Task: estimate the PBE+D3(BJ) result for In8TeSSe6 (Cm) (-1.6% biaxial strain in the (100) plane).
Answer: directional harmonic mean hole mass ⟨1/m_h*⟩⁻¹ 0.181 m0, total energy per atom referenced to zero strain 3.605 meV/atom and mean biaxial stress (tension positive) -1.243 GPa

Task: estimate the r²SCAN+rVV10 result for tetragonal lanthanum iridium germanide LaIrGe3 (I4mm) (+2% equibiaxial strain in (001), other strain components zero).
Answer: DOS near E_F (about ±0.2 eV) 0.305 states/eV per atom

Q: What does DFT (PBEsol) give for trigonal GaAlB2N4 (P3m1) (under biaxial strain of +1.5% in the (0001) plane)?
A: The V/N is 9 Å³ per atom.

Q: What does GFN1-xTB (tight binding) give for rhombohedral HfSi4C5 (R3m) (remark: doubtful)?
A: The directional harmonic mean hole mass ⟨1/m_h*⟩⁻¹ is 2.042 m0.

Task: estimate the DFT (PBE) result for hexagonal Mn3IrAl3Sn intermetallic (P-6m2) (under biaxial strain of -1.6% in the (0001) plane).
Answer: highest spin moment of any atom 1.877 Bohr magnetons, total energy per atom referenced to zero strain 7.817 meV/atom and mean biaxial stress (tension positive) -5.732 GPa

Q: What does PET-OMat-S (machine-learned potential) give for Mn3FeCo12 (P4/mmm)?
A: The elastic constant C44 is 216.8 GPa.

Task: estimate the PET-OMat-S (machine-learned potential) result for tetragonal ScMoMnCo intermetallic (P4mm) (remark: without LO-TO splitting).
Answer: highest phonon wavenumber at q = 0 (without LO–TO splitting) 308 cm⁻¹

Task: estimate the LAK result for trigonal Pb3Si3C4Ge2 (P3m1) (at a pressure of 20 GPa).
Answer: DOS near E_F (about ±0.4 eV) 0.147 states/eV per atom

Task: estimate the AM05+U result for orthorhombic titanium vanadium niobium oxide TiV2NbO8 (Pmmm) (at a pressure of 20 GPa).
Answer: DOS near E_F (about ±0.4 eV) 0.193 states/eV per atom, spin polarization P close to the Fermi level 72.43 % and highest spin moment of any atom 1.336 Bohr magnetons

Q: What does MACE-MPA-0 (machine-learned potential) give for YAlO3 (R32) (remark: without LO-TO splitting)?
A: The highest phonon wavenumber at q = 0 (without LO–TO splitting) is 676 cm⁻¹.

Q: What does DFT (PBEsol) give for B-niobium(V) oxide (uniaxial strain ∥ [010]: -1.6%)?
A: The directional harmonic mean hole mass ⟨1/m_h*⟩⁻¹ is 3.209 m0, the total energy per atom referenced to zero strain is 1.408 meV/atom and the applied uniaxial stress (σ > 0 for tension) is -2.349 GPa.

Q: What does HSE06 hybrid DFT give for orthorhombic tin silicide Sn3Si5 (Cmm2) (uniaxial [100] strain of +2%, laterally clamped)?
A: The calculated VBM–CBM gap is 0.4 eV.

Q: What does vdW-DF-cx give for orthorhombic CdTiO2Cl2 (Pmm2)?
A: The m_e* is 0.99 m0.

Q: What does DFT-LDA give for antiperovskite Co3SnC (FM) (remark: doubtful)?
A: The V/N is 11 Å³ per atom.

Task: estimate the MACE-MPA-0 (machine-learned potential) result for orthorhombic CeNi4Pb intermetallic (Cmmm).
Answer: formation energy -0.2 eV/atom

Task: estimate the DFT (PBE) result for orthorhombic RuOs intermetallic (Cmmm).
Answer: formation energy 0.6 eV/atom

Q: What does DFT (PBEsol) give for SnGe (P63mc)?
A: The elastic constant C44 is 25.56 GPa, the Voigt-Reuss-Hill Poisson ratio ν_VRH is 0.253, the Vickers hardness (empirical model) is 4.737 GPa, the longitudinal wave velocity of the polycrystalline aggregate is 4.125 km/s, the polycrystalline shear wave velocity is 2.372 km/s and the elastic Debye temperature θ_D is 256.8 K.

Q: What does DFT (PBEsol) give for cubic lithium titanium telluride LiTi2Te4 (Fd-3m)?
A: The formation energy is -0.7 eV/atom.

Q: What does DFT (PBEsol) give for rhombohedral cadmium zinc oxide Cd4ZnO5 (R-3m) (under biaxial strain of +0.8% in the (0001) plane)?
A: The total energy per atom referenced to zero strain is 0.933 meV/atom and the mean biaxial stress (tension positive) is 1.646 GPa.

Task: estimate the DFT (PBE) result for tetragonal lanthanum yttrium platinum silicide LaYPt4Si4 (P4mm).
Answer: formation energy -1.1 eV/atom

Q: What does DFT (PBE) give for cubic Rh2CdSn intermetallic (Fm-3m) (at a pressure of 7.5 GPa)?
A: The DOS near E_F (about ±0.2 eV) is 0.608 states/eV per atom and the Fermi-surface average of v_F is 3.813 10⁵ m/s.

Task: estimate the DFT (PBE) result for trigonal Si3CGe2 (P3m1) (under biaxial strain of -3% in the (0001) plane).
Answer: DOS near E_F (about ±0.2 eV) 0.209 states/eV per atom

Task: estimate the PET-OMAD-S (machine-learned potential) result for monoclinic Hf2CN (Cm).
Answer: configurational energy (C2/m ordering taken as zero) -8.841 meV/atom

Task: estimate the DFT (PBE) result for Hf6CO (P312).
Answer: calculated VBM–CBM gap 0.0 eV

Task: estimate the r2SCAN meta-GGA result for ellisite (Tl3AsS3) (R3m) (at 6 GPa).
Answer: calculated VBM–CBM gap 0.6 eV

When Ba2ZnMoO6 (Fm-3m) is measured, a = 8.103 Å.
Q: What does DFT (PBE) give for Ba2ZnMoO6 (Fm-3m)?
A: The D_calc is 6.386 g/cm³, the mean NN distance is 2.156 Å, the lattice parameter a is 8.210 Å and the average Mo-site bond length (6 nearest neighbors) is 1.942 Å.

Q: What does PET-OMat-S (machine-learned potential) give for cubic nickel disilicide (Fm-3m)?
A: The G_VRH is 39.22 GPa, the Young's modulus (Voigt–Reuss–Hill average) is 107.7 GPa, the elastic constant C11 is 178.3 GPa, the elastic constant C12 is 122.8 GPa and the elastic constant C44 is 49.44 GPa.

Task: estimate the PET-OMat-S (machine-learned potential) result for tetragonal lanthanum nickel indium antimonide La2NiInSb4 (P-4m2).
Answer: lowest zone-centre optic mode frequency (negative when imaginary) -62.41 cm⁻¹

In the lab, Mg3P2 (Pn-3m) shows a volume of 20.75 Å³/atom (diffraction).
Q: What does DFT-LDA give for Mg3P2 (Pn-3m)?
A: The V/N is 21 Å³ per atom.

Q: What does DFT (PBE) give for cubic Be15Hf6Co8 intermetallic (Fm-3m)?
A: The V/N is 11 Å³ per atom.

Q: What does PET-MAD-S 1.6 (machine-learned potential) give for LiCuIn2 (F-43m)?
A: The elastic constant C11 is 41.71 GPa, the elastic constant C12 is 61.54 GPa and the elastic constant C44 is 11.96 GPa.

Q: What does DFT (PBE) give for trigonal magnesium zinc selenide MgZnSe2 (P3m1) (uniaxial strain ∥ [1-100]: +0.5%)?
A: The total energy per atom referenced to zero strain is 0.091 meV/atom and the applied uniaxial stress (σ > 0 for tension) is 0.277 GPa.